Computed values

We ran MS-B86bl on tetragonal TaCuGeSi in P4/nmm (on the lattice of HfCuGeSi) and found that its DOS near EF (about ±0.2 eV) is 0.238 states/eV per atom.

We ran PBEsol on monoclinic bismuth niobate (BiNbO4) in P2/c and found that its electron effective mass is 1.05 m0.

We ran PBEsol on rhombohedral BeCd2Zn2Te5 in R3m (on the lattice of BeHg2Zn2Te5) and found that its calculated energy gap is 0.90 eV.

We ran GFN1-xTB (tight binding) on rhombohedral InGa4PAs4 in R3m and found that its lowest Γ-point phonon frequency excluding acoustic modes (imaginary reported as negative) is 21.98 1/cm.

When tetragonal Sc2GaAlN4 in P4mm is calculated with PBEsol (remark: doubtful: the gap is so narrow that the bands may be inverted), the electron effective mass is 0.22 m0.

We ran GFN1-xTB (tight binding) on Ti2Ge5C7 in R3m and found that its mean atomic volume is 12.2 Å^3/atom.

As measured, KAgCdS2 (alloy, P-3m1) has a band gap of 1.92 eV (diffuse reflectance). We ran DD-RSH-CAM on KAgCdS2 in P2/c and found that its calculated smallest direct gap is 4.127 eV.

We ran HSE12 on tetragonal Mg6AlIn in P4/mmm and found that its DOS near EF (about ±0.2 eV) is 0.336 states/eV per atom.

When CsNaMg2SbAs in Imm2 is calculated with DD-RSH-CAM, the calculated energy gap is 1.64 eV.

When cubic ZnNbCu4 in F-43m is calculated with WC, the DOS near EF (about ±0.2 eV) is 0.846 states/eV per atom.

We ran PBEsol on hexagonal Sr2PtCuAs2 in P-6m2 and found that its DOS near EF (about ±0.2 eV) is 0.347 states/eV per atom, its polycrystalline shear modulus in the Voigt-Reuss-Hill approximation is 37.63 GPa, its VRH-averaged elastic modulus E is 96.31 GPa, its elastic modulus C11 is 158.0 GPa, its elastic modulus C12 is 80.70 GPa and its elastic modulus C13 is 32.61 GPa.

Measurements on unstrained ZrS3 (monoclinic, P21/m) find an optical gap of 2.17 eV (single crystal, optical transmission). When ZrS3 in P21/m (+1.5% uniaxial strain along [010]) is calculated with HISS+SOC, the calculated energy gap is 2.53 eV.

When monoclinic Cu2Ga2SeS3 in C2 is calculated with HSE06, the mean atomic volume is 19.7 Å^3/atom.

When Cr2InB2 in Cmmm is calculated with HSE06, the calculated energy gap is 0.00 eV.

We ran HSE06 on Ba3In2As3P in C2 (at 1 GPa) and found that its calculated smallest direct gap is 1.538 eV.

When ZnSiN2 in I-42d (+2% biaxial strain in the (110) plane) is calculated with r2SCAN, the total energy per atom referenced to zero strain is 11.30 meV/atom and the half-trace of the in-plane stress tensor (compression negative) is 8.653 GPa.